* rutile TiO₂(1 0 0) slab in P4₂/mnm, 9.3-Å-thick slab: optB86b-vdW ionization potential 7.9 eV [observed: TiO2 (P42/mnm): ionisation energy 8.2 eV ((110) face)]
* rhodium telluride Rh₃Te₄ in C2/m, (0 0 1) facet, 5.9-Å-thick slab: PW91 calculated band gap 0.0 eV [observed: bulk Rh3Te4 (Cr3S4 type, C2/m): band gap 0 eV (metallic, no gap)]
* Sc₂In₂Al₃GaO₁₂ in R3: PBE energy of mixing from ScInAl2O6 and ScInGa2O6 in the R3 structure 3.077 meV/atom
* Mg₅Se₂Te₃ in C2/m, Mn_Mg center (site 3 of 3), 1 out of 15: r2SCAN lattice constant a 7.046 Å, lattice constant b 4.068 Å, lattice constant c 16.78 Å, mean distance from the doped site to its 6 nearest neighbours 2.854 Å, change in volume per atom -0.214 %
* magnesium niobium oxide MgNb₂O₆ in P4̄2₁m, (1 0 0) facet, 9.5-Å-thick slab: PBEsol electron affinity 4.6 eV
* Sn(1 1 1) slab in Fm3̄m, 11.2-Å-thick slab: PBEsol work function 4.2 eV [observed: Sn (β (white), I41/amd): work function 4.42 eV (photoelectric)]
* alpha-cristobalite SiO₂: MACE-MPA-0 (machine-learned potential) volume 16 Å³/atom [observed: volume 14.27 Å³/atom (diffraction)]
* strontium copper arsenide SrCu₂As₂ in I4/mmm, (1 0 1) facet, 7.7-Å-thick slab: RPBE work function 4.5 eV
* scandium indium nitride Sc₃In₂N₅ in I4/mmm, (1 1 0) facet, 9.2-Å-thick slab: PBE electron affinity 3.5 eV
* CuAu3Ag2Sn2 in Pn-3m: optB88-vdW calculated band gap 0.0 eV
* icosahedral boron arsenide (B₆As), Si_As center, 1 out of 4: PBEsol substitution energy 1.6 eV
* molybdenum nickel silicide MoNiSi in F4̄3m: PBE lattice constant a 5.603 Å, density 6.901 g/cm³, mean distance to the nearest neighbour 2.426 Å, shortest distance between two atoms 2.426 Å
* tin lead selenide Sn₃PbSe₄ in Pm3̄m, Se_Pb⁰ center, 32-atom host supercell, chemical potentials taken from the elemental phases: PBE (remark: doubtful: it includes the strain energy of another functional's geometry) formation energy 2.3 eV
* tantalum titanium carbide Ta₂TiC₃ in Immm: optB88-vdW density of states within about 0.4 eV of the Fermi level 0.310 states/eV per atom
* InBi in P4/nmm, (100) surface, 12.4 Å film: PBEsol (remark: doubtful: it includes the strain energy of another functional's geometry) surface energy 0.5 J/m2
* TiMoS₃Se in P3m1, As_S center (site 3 of 3), 1 out of 12: PET-OMAD-S (machine-learned potential) (remark: doubtful: it includes the strain energy of another functional's geometry) substitution energy 2.1 eV
* Al₂PAs in R3̄m, Al_P⁰ center, 52-atom host supercell, chemical potentials taken from the elemental phases: PBE+D3(BJ) (remark: doubtful: it includes the strain energy of another functional's geometry) formation energy 1.9 eV
* In₃AlGa₂P₃As₃ in P31m: PBE formation energy -0.3 eV/atom
* LuCoGa5 in P4/mmm, Al substituting for Ga (3-fold site), 1 in 20: PBE density of states within about 0.4 eV of the Fermi level 0.333 states/eV per atom
* intermetallic Fe₂Ni in Cmme: PBEsol volume 11 Å³/atom
* tin zinc oxide Sn₃ZnO₄ in Pmm2: SevenNet-l3i5+D3(BJ) (machine-learned potential) volume 17 Å³/atom
* scandium indium aluminum nitride ScInAlN₃ in P3m1, v_Al⁰ center, 24-atom host supercell, chemical potentials taken from the elemental phases: LDA formation energy 7.8 eV
* Na2Ti2Sb2O in I4/mmm, neutral Na vacancy, 35-atom cell, from the pure elements: rSCAN (remark: doubtful: it includes the strain energy of another functional's geometry) formation energy 1.0 eV
* Ag₆AsPS₆ in R3: PET-OMat-S (machine-learned potential) (remark: doubtful: it relaxed to a cell whose proportions differ from the given one's by over 8%) volume 22 Å³/atom